Within r²SCAN, bismuth niobate in C2/c, No. 15 is found to have a formation energy of -2.29 eV per atom.
tin telluride in I4/m, No. 87 was studied in r2SCAN+rVV10, where its formation energy equals -0.22 eV per atom. Measurements on SnTe (cubic, Fm-3m) find a formation enthalpy of -61.1 kJ/mol.
PtTaSi in Pnma, No. 62 was studied in r²SCAN, where its density equals 14.83 g/cm³, its energy above competing phases equals -34 meV/atom, its cohesive energy equals 6.86 eV/atom and its states at Fermi level equals 0.48 per eV per atom.
A (40-1)-oriented surface of Zn7BiO3F13 in P2_1/m, No. 11 was studied in r2SCAN+rVV10, where its semilocal ionisation energy equals 8.26 eV and its semilocal electron affinity equals 7.30 eV.
Within r2SCAN+rVV10, Y7RbTe20 in Cm, No. 8 is found to have a magnetic moment of 0.00 μB per atom.
Within r²SCAN, Mn2AuTe6 in P21/c is found to have a formation energy of -0.25 eV per atom.
Cr5Se8 in C2/m, No. 12 was studied in r²SCAN, where its shear modulus equals 25 GPa and its Young's modulus equals 62 GPa.
Within HSE06 (on a learned potential's structures, which DFT didn't relax again where its forces were small, with any size correction from that potential's own relaxations, and in HSE06's lattice), lanthanum niobate in I4_1/a, No. 88 is found to have a migration barrier for interstitial H along the easiest path, by HSE06 of 0.31 eV.
Within r2SCAN+rVV10, Sc24K13S40 in P3m1, No. 156 is found to have a mean surface energy of the equilibrium shape of 0.35 J/m², a share of the equilibrium shape on its main form of face of 59 %, a flatness of the equilibrium shape of 3.3, an elongation of the equilibrium shape of 1, a sphericity of the equilibrium shape of 0.68 and a formation energy of a 5 nm particle of -1.995 eV per atom.
A (0001)-oriented surface of Sn4ZnPt5Pd4Sc5 in R3m, No. 160 was studied in r²SCAN, where its surface energy equals 1.23 J/m².
Within r2SCAN+rVV10, Li2GeO6H6 in P-3, No. 147 is found to have a volume of 7.1 Å³ per atom.
Within HSE06, Bi4SrS7 in Cm, No. 8 is found to have a theoretical least direct gap of 1.81 eV and a theoretical band gap with spin-orbit coupling of 1.03 eV.
Within r²SCAN, Ba3Ga3Ge2TaO14 in P321, No. 150 is found to have a formation energy of -2.59 eV per atom.
CoNiSi in Pnma was studied in r²SCAN, where its largest atomic moment equals 0.56 μB, its magnetisation equals 0.23 T, its size of the spin polarisation at Fermi level equals 37 % and its lead of parallel spins over the best other order equals 7 meV per magnetic atom.
Within r²SCAN, Sn2W5Ta6 in P4/mmm, No. 123 is found to have a volume of 18.2 Å³ per atom.
A (112)-oriented surface of ZrAc2CaTe6 in P2_1/c, No. 14 was studied in r2SCAN+rVV10, where its surface energy equals 0.61 J/m².
Within r²SCAN, Al2InScO6 in P2_1/m, No. 11 is found to have a formation energy of -3.05 eV per atom.
Within r²SCAN, NbNa2IO7 in Imma, No. 74 is found to have a volume of 12.8 Å³ per atom.
Within r²SCAN, Zr2Si3Te in Cmcm, No. 63 is found to have a magnetic moment of 0.00 μB per atom.
Ac2SbAs in R-3m, No. 166 was studied in r2SCAN+rVV10, where its density equals 7.54 g/cm³, its energy above competing phases equals 16 meV/atom and its cohesive energy equals 5.01 eV/atom.
InKSe2 in I4/mcm, No. 140 was studied in HSE06, where its theoretical band gap equals 2.66 eV. Measurements on InKSe2 (C2/c) find an optical gap of 2.71 eV (at an unstated temperature, from a Tauc plot of absorption, on a film).
HfBa3O5 in P3_121, No. 152 was studied in HSE06, where its magnetic moment equals 0.00 μB per atom.
CoReTa2 in Fm-3m, No. 225 was studied in r²SCAN, where its volume equals 15.5 Å³ per atom.
Within r²SCAN, TiMn6O8 in Fm-3m, No. 225 is found to have a bulk modulus of 144 GPa.
A (010)-oriented surface of Ni2Fe5Nb4Si in C2/m, No. 12 was studied in r²SCAN, where its work function equals 4.16 eV.
Within r²SCAN, CoReN2 in P-6m2 (remark: the magnetic order is undecided) is found to have a largest atomic moment of 1.85 μB and a magnetisation of 0.54 T.
thallium tungstate in P-1, No. 2 was studied in r²SCAN, where its density equals 8.53 g/cm³ and its cohesive energy equals 5.11 eV/atom. When Tl2WO4 (hexagonal) is measured, the density is 7.854 g/cm³.
BeReCN in P6_3mc, No. 186 was studied in r²SCAN, where its density equals 10.27 g/cm³, its energy above competing phases equals 350 meV/atom and its cohesive energy equals 6.13 eV/atom.
TaCoAl in Imma was studied in r2SCAN, from the Fermi surface, where its mean plasma frequency equals 3.39 eV.
greenockite (cadmium sulfide) was studied in r2SCAN+rVV10, where its volume equals 25.0 Å³ per atom. Experiment gives it a volume of 25.12 Å³/atom (diffraction).
Within r2SCAN+rVV10, the (100) surface of Li3NbS4 in I-43m is found to have a surface energy of 0.36 J/m².
Within PBEsol, silver niobate in R3c, No. 161 is found to have a shear modulus of 33 GPa and a Young's modulus of 91 GPa.